Computed values

| Formula | Symmetry | System | experimental value | Theory | Remark | Result |
|---|---|---|---|---|---|---|
| AgPd3 | Pm-3m | - | - | EAM (force field) | - | volume per atom 15.2 Å3/atom |
| Ge2Si | I41/amd | +1% biaxial strain in the (001) plane | - | PET-OMAD-S (machine-learned potential) | - | volume per atom 21.9 Å3/atom |
| Mo2AsN | P-6m2, No. 187 | - | - | r²SCAN | - | lowest zone-center optical phonon frequency (negative if imaginary) 176.5 cm^-1; ab-plane electron-phonon resistivity at 300 K 40.34 uOhm cm; phonon-limited resistivity along the c axis at 300 K 20.61 uOhm cm; electron-phonon interaction constant lambda 0.676; electron mean free path at 300 K 3.674 nm |
| wurtzite magnesium telluride | P63mc, No. 186 | - | - | PBEsol | - | second-order elastic constant C33 56.23 GPa; second-order elastic constant C44 9.85 GPa; Poisson's ratio (Hill) 0.362; polycrystalline longitudinal sound velocity 3.687 km/s; transverse sound velocity v_t of the polycrystalline aggregate 1.717 km/s; Debye temperature Θ_D from the average sound velocity 178.7 K |
| GaScN2 | R-3m, No. 166 | - | - | r²SCAN | - | electron effective mass m* 0.51 m0 |
| stannic oxide | I-42d, No. 122 | - | SnO2 (rutile (cassiterite), P42/mnm): highest zone-centre phonon = 773 cm⁻¹ (Raman) | PBEsol | without LO-TO splitting | highest phonon wavenumber at q = 0 (without LO–TO splitting) 787 cm^-1 |
| zincblende cadmium selenide | - | - | CdSe (F-43m): Young's modulus = 53 GPa (film, on GaSb (211)B substrate, nanoindentation); CdSe (P63mc): shear modulus = 15.3 GPa | PBEsol | - | Hill shear modulus 15.61 GPa; E_Hill 42.62 GPa; second-order elastic constant C11 64.58 GPa; second-order elastic constant C12 46.57 GPa; second-order elastic constant C44 22.56 GPa; maximum zone-centre vibrational frequency of the computational cell 183.5 cm^-1 |
| Ga2AlP2Sb | Cm | - | - | PBEsol | - | formation energy -0.31 eV per atom |
| AlBAs2 | R3m | - | - | PBE+D3 | - | hole conductivity effective mass (directional harmonic mean) 0.215 m0 |
| WSi3C4 | P3m1 | - | - | PET-OMAD-S (machine-learned potential) | - | bulk modulus K 221 GPa |
| tetragonal YC2 | I4/mmm | - | band gap = 0 eV (CaC2 type (C11a), body-centred tetragonal, a metal, no gap) | r2SCAN+rVV10 | - | calculated VBM–CBM gap 0.00 eV |
| α-magnesium antimonide | - | -0.5% uniaxial strain along [11-20] | - | PET-MAD-S 1.6+D3(BJ) (machine-learned potential) | - | lowest zone-center optical phonon frequency (negative if imaginary) 80.06 cm^-1 |
| Y2AsPO8 | I-4m2, No. 119 | - | - | rSCAN | - | formation energy -3.02 eV per atom |
| rocksalt calcium sulphide | - | at 4 GPa | CaS (Fm-3m) at ambient pressure: volume = 23.03 Å³/atom (diffraction) | LDA | - | volume per atom 20.7 Å3/atom |
| GeSi3 | P3m1, No. 156 | +0.8% biaxial strain in the (0001) plane | - | Tersoff (force field) | - | volume per atom 20.9 Å3/atom |
| w-boron nitride | - | - | BN (cubic, F-43m): electron mobility = 200 cm²/(V s) (300 K), hole mobility = 500 cm²/(V s) (300 K); BN (zincblende, F-43m): electron mobility = 200 cm²/(V s) (n-type, highest achieved, donor density 6e16 cm-3) | PBEsol on HSE06 bands + spin-orbit coupling | - | directionally averaged electron mobility at 300 K 2492 cm2/V·s; basal-plane electron mobility at 300 K 2278 cm2/V·s; c-axis component of the electron mobility tensor at 300 K 2920 cm2/V·s; directionally averaged electron mobility in the plane of the applied strain at T = 300 K 2599 cm2/V·s; μ_n (300 K, normal to strain plane) 2278 cm2/V·s; p-type carrier mobility at 300 K (orientational average) 490.7 cm2/V·s |
| CSi3 | P3m1, No. 156 | - | - | PBEsol | - | volume per atom 14.5 Å3/atom |
| InTiN2 | P4/mmm, No. 123 | - | - | PBEsol | - | bulk modulus K 215 GPa |
| AlHfB4 | Pmmm, No. 47 | - | - | PBEsol | - | electronic density of states near the Fermi level (within about 0.4 eV) 0.138 states/eV per atom; Hill shear modulus 149.6 GPa; E_Hill 369.9 GPa; maximum zone-centre vibrational frequency of the computational cell 958.8 cm^-1; alloy formation enthalpy from the P6/mmm parent compounds HfB2 and AlB2 81.85 meV per atom; Poisson's ratio (Hill) 0.236 |
| W2TaC3 | P-6m2 | - | - | r²SCAN | - | calculated VBM–CBM gap 0.00 eV |
| antiperovskite Ca3GeN | - | - | - | PW91 | - | electronic density of states near the Fermi level (within about 0.2 eV) 0.753 states/eV per atom; Hill shear modulus 39.52 GPa; E_Hill 96.40 GPa; second-order elastic constant C11 102.9 GPa; second-order elastic constant C12 34.52 GPa; second-order elastic constant C44 43.55 GPa |
| LaMo2B2 | I4/mmm | - | - | optB88-vdW | - | electronic density of states near the Fermi level (within about 0.2 eV) 0.294 states/eV per atom |
| CuRu2 | P-3m1, No. 164 | - | - | PBE | - | electronic density of states near the Fermi level (within about 0.2 eV) 1.159 states/eV per atom; average band velocity magnitude at E_F 3.886 10⁵ m/s |
| wurtzite boron phosphide | - | at 2 GPa | - | GFN1-xTB (tight binding) | - | hole conductivity effective mass (directional harmonic mean) 0.297 m0 |